Task: estimate the r2SCAN+rVV10 result for ScNiSn [F-43m].
Answer: volume 19.0 Å³ per atom
Measurements on ScNiSn (Pnma) find a volume of 18.03 Å³/atom (diffraction).

Q: What does r²SCAN give for ZrMoZn4 [F-43m]?
A: The volume is 14.9 Å³ per atom.